Computed values

Within PBEsol, Zr₅Si₄ in R3̄m, rhombohedral is found to have a V/N of 19.6 A^3/atom.
Within GW (G₀W₀@r2SCAN), MgZnC₂N₄ in R3̄m, rhombohedral is found to have a computed E_g (direct) of 5.197 eV.
Sr₂CuPd₃P₄ in P4̄m2, tetragonal was studied in PET-OMat-S (machine-learned potential), where its K_0 equals 93 GPa.
GaAl₄As₂Sb₃ in I4̄m2, tetragonal was studied in DD-PBE0, where its computed E_g (direct) equals 1.392 eV.
Within HSEsol, Nb₃W₆Mo₂ in C2/m, monoclinic (using the V₃W₆Mo₂ cell parameters) is found to have a D(E) averaged from about 0.4 eV below to about 0.4 eV above E_F of 0.339 states/eV per atom.
Within rev-vdW-DF2, YZnPSe in R3̄m, rhombohedral is found to have a formation energy per atom of -1.10 eV per atom.
Experimentally, Mg2SiO4 (Pnma) has a volume of 10.37 Å³/atom (diffraction). Mg₂SiO₄ in I4̄2d, tetragonal was studied in PBEsol, where its V/N equals 11.0 A^3/atom.
Within SevenNet-0 (machine-learned potential), VNi in Amm2, orthorhombic is found to have a formation energy per atom of -0.16 eV per atom.
CrTe5 in Cmcm was studied in rVV10, where its V/N equals 31.9 A^3/atom.
Experimentally, Mn3Sn (P63/mmc) has a volume of 15.77 Å³/atom (diffraction). Within PET-OMat-S (machine-learned potential), Mn₃Sn in Pm3̄m, cubic (remark: not the ground state) is found to have a V/N of 12.6 A^3/atom.
Within PBEsol, Ni4Co4Si3Ge in Pm is found to have a V/N of 10.6 A^3/atom.
RbInAs in C2/m, monoclinic was studied in r2SCAN (remark: without LO-TO splitting), where its maximum zone-center phonon frequency (no LO-TO splitting) equals 186 cm^-1.